Calculated properties

GaMgON (Pca2_1) / HSE06 / calculated lowest direct bandgap 3.44 eV / calculated SOC-corrected band gap 3.43 eV / theoretical density 4.39 g/cm³ / formation energy with respect to competing phases 121 meV/atom
hexagonal Ga2S3 / r²SCANh / calculated lowest direct bandgap 2.98 eV / calculated SOC-corrected band gap 2.97 eV / theoretical density 3.57 g/cm³ / formation energy with respect to competing phases -33 meV/atom [experimental value: Ga2S3 (Cc): band gap 2.8 eV, density 3.7 g/cm³; Ga2S3 (monoclinic, Cc): band gap 3.05 eV (single crystal, 300 K, thermoreflectance)]
Ti2Na2As2O (I4/mmm) / r2SCAN / calculated lowest direct bandgap 0.32 eV
La2SrTe4 (I-42d) / HSE06 / calculated lowest direct bandgap 1.90 eV
V2Ag2O7 (P-1) / r²SCANh / calculated lowest direct bandgap 1.48 eV / calculated SOC-corrected band gap 1.44 eV / theoretical density 4.66 g/cm³ / formation energy with respect to competing phases 79 meV/atom
monoclinic Mo3Gd2O12 / HSE06 / calculated lowest direct bandgap 4.70 eV / calculated SOC-corrected band gap 4.69 eV
ZnGdAsO (P4/nmm) / HSE06 / calculated lowest direct bandgap 1.78 eV
Ga3AgAs2Se2 (P-4m2) / HSE06 / calculated lowest direct bandgap 1.00 eV